With MACE-MPA-0 (machine-learned potential), we obtain for BiNbO4 in Cmc21 a V/N of 14.5 Å3/atom. In experiments on BiNbO4 (P-1), the volume is 13.55 Å³/atom (diffraction).

With r²SCAN+rVV10, we obtain for GeBrF$_{3}$ in Cmc2$_{1}$, #36 (at 3 GPa) a computed direct band gap of 3.881 eV.

Calculations on AuCuBr$_{6}$ in P$\bar{3}$, #147 with LDA yield a computed band gap of 0.00 eV.

Calculations on ilmenite cadmium metastannate (+2.4% uniaxial strain along [1-100]) with r²SCAN+D3(BJ)-ATM (remark: doubtful) yield a direction-averaged hole mass m$_{h}$ (harmonic mean) of 3.157 m0.

Calculations on Hf$_{4}$BN$_{3}$ in Pm$\bar{3}$m, #221 with AM05 yield a Hill-averaged Poisson ratio of 0.218, a polycrystalline longitudinal elastic wave velocity v$_{l}$ of 6.081 km/s, a S-wave velocity of the polycrystalline material of 3.650 km/s and a θ$_{D}$^el of 527.0 K.

With PBEsol, we obtain for MgHfF$_{6}$ in P$\bar{3}$1c, #163 (remark: doubtful: two programs disagree under PBEsol) a formation enthalpy of -3.67 eV/atom.

With r²SCAN, we obtain for Cu$_{2}$HgSiSe$_{4}$ in I$\bar{4}$2m, #121 (remark: doubtful: the gap is so narrow that the bands may be inverted) a direction-averaged hole mass m$_{h}$ (harmonic mean) of 0.164 m0.

With r²SCAN+SOC, we obtain for TaAl in Pm$\bar{3}$m, #221 a N(E) within ~0.2 eV of E$_{F}$ of 0.898 states/eV per atom.

Calculations on HfTiCSi in R3m, #160 with PBEsol yield a computed band gap of 0.00 eV.

Calculations on In$_{3}$TiSn$_{2}$N$_{2}$ in P3m1, #156 with RPA@r²SCAN yield a formation enthalpy of -0.09 eV/atom.

Calculations on CaAuCdGe2 in I-4m2 with r²SCAN yield a N(E) within ~0.2 eV of E$_{F}$ of 0.198 states/eV per atom.

Calculations on CaAuIn in Pnma, #62 (at 2 GPa) with r²SCAN yield a cell length a of 7.292 Å, a cell parameter along the b axis of 4.586 Å, a unit-cell parameter c of 8.351 Å, a mass per unit volume of 8.369 g/cm³, a mean nearest-neighbour distance of 2.880 Å and a shortest center-to-vertex distance in the In coordination polyhedron of 2.769 Å. Experiment gives CaAuIn (Pnma) a = 7.382, b = 4.594, c = 8.394 Å (diffraction, on the paper's own axes).

With PET-MAD-S 1.6 (machine-learned potential), we obtain for Na2HgSnS2Te2 in Fmm2 a formation enthalpy of -0.66 eV/atom.

With WC, we obtain for Co3Ga2Al in P4/mmm a N(E) within ~0.4 eV of E$_{F}$ of 0.590 states/eV per atom.

Calculations on CuGaTe$_{2}$ (copper gallium telluride) in Pm, #6 (-0.8% biaxial strain in the (001) plane) with r²SCAN+D3(BJ) yield a cell length a of 4.116 Å, a cell parameter along the b axis of 4.087 Å, a unit-cell parameter c of 6.133 Å, a mass per unit volume of 6.256 g/cm³, a mean nearest-neighbour distance of 2.629 Å and a shortest center-to-vertex distance in the Ga coordination polyhedron of 2.622 Å. When unstrained CuGaTe2 (chalcopyrite, I-42d) is measured, the density is 5.99 g/cm³.

Calculations on TaPt$_{2}$Al$_{5}$ in I4/mmm, #139 (on the lattice of TaNi2Al5) with r²SCAN yield a N(E) within ~0.2 eV of E$_{F}$ of 0.369 states/eV per atom, a G$_{Hill}$ of 99.95 GPa, an aggregate Young's modulus Y (VRH) of 263.7 GPa, a single-crystal elastic constant C11 of 347.7 GPa, a single-crystal elastic constant C12 of 150.3 GPa and a single-crystal elastic constant C13 of 216.5 GPa.

With r²SCAN, we obtain for BaSrScFeO6 in F-43m (on the lattice of BaSrLaFeO6) a magnetization M of 0.30 μ_B/atom.

Calculations on BaAl2Hf2O8 in P-3 with SevenNet-l3i5 (machine-learned potential) yield a lowest optical phonon frequency at Γ (imaginary shown as negative) of 54.10 cm⁻¹.

Calculations on MgAu$_{2}$Ga in Fm$\bar{3}$m, #225 (+0.8% biaxial strain in the (001) plane) with PBEsol (remark: doubtful: the k-mesh, or the interpolation on it, may be too coarse) yield a ΔE vs. the undeformed cell of -0.584 meV/atom and a half-trace of the in-plane stress tensor (compression negative) of -0.195 GPa.

With PET-OMat-S (machine-learned potential), we obtain for InGa$_{6}$N$_{7}$ in R3m, #160 a V/N of 12.3 Å3/atom.

With r²SCAN, we obtain for TaCo$_{4}$Au in F$\bar{4}$3m, #216 (spins ferromagnetic) (remark: doubtful) a magnetization M of 0.99 μ_B/atom.

With PBEsol, we obtain for Cs$_{4}$CrS$_{4}$ in I$\bar{4}$2m, #121 a direction-averaged hole mass m$_{h}$ (harmonic mean) of 2.166 m0, a max. atomic spin moment m$_{s}$ of 1.851 μB, a magnetocrystalline anisotropy per atom (positive favours an easy axis over an easy plane) of 0.003 meV/atom, a magnetocrystalline anisotropy energy density (positive for an easy axis) of 0.014 MJ/m³ and a μ$_{orb}$ of the most magnetic element of -0.045 μB.

With HSE06, we obtain for LiNbO3-type magnesium titanate (+2% biaxial strain in the (0001) plane) (remark: doubtful) a CBM effective mass of 1.76 m0.

With rMS-RPBEl, we obtain for PbSiGe$_{2}$ in Pmm2, #25 (+1.5% biaxial strain in the (001) plane, other dimensions held) a computed band gap of 0.00 eV.

With r²SCAN, we obtain for InVO$_{4}$ (indium vanadate) in Cmcm, #63 (+3% biaxial strain in the (001) plane, other dimensions held) (remark: doubtful) a CBM effective mass of 2.07 m0.

Calculations on Mg$_{2}$Cu$_{2}$Ga$_{3}$ in C2/m, #12 with PBEsol yield a V/N of 16.0 Å3/atom.

With rVV10, we obtain for Sn$_{2}$Te$_{3}$ in R$\bar{3}$m, #166 (+1.5% biaxial strain in the (0001) plane) a V/N of 34.0 Å3/atom.

With r²SCAN, we obtain for Mn4Co3Ni in Amm2 (remark: doubtful: a missing or small moment may come from starting with too little spin, or none; without LO-TO splitting) a maximum zone-center phonon frequency (no LO-TO splitting) of 345 cm⁻¹.

With TM, we obtain for Ca2Pd3AgGa4 in P-4m2 a N(E) within ~0.2 eV of E$_{F}$ of 0.537 states/eV per atom.

Calculations on RhCoPtAl in Pmmm (spins parallel) with PBEsol yield a N(E) within ~0.4 eV of E$_{F}$ of 1.245 states/eV per atom and a spin polarization P close to the Fermi level of -25.75 %.

Calculations on C$_{2}$HgN$_{2}$ in I$\bar{4}$2d, #122 with rev-vdW-DF2 (remark: doubtful: it relaxed to a cell whose proportions differ from the given one's by over 8%) yield a V/N of 21.3 Å3/atom. As measured, it has a volume of 20.64 Å³/atom (diffraction).

With r²SCAN-L, we obtain for Ti$_{2}$MoCoIr$_{2}$Si$_{3}$ in Amm2, #38 a N(E) within ~0.2 eV of E$_{F}$ of 0.712 states/eV per atom.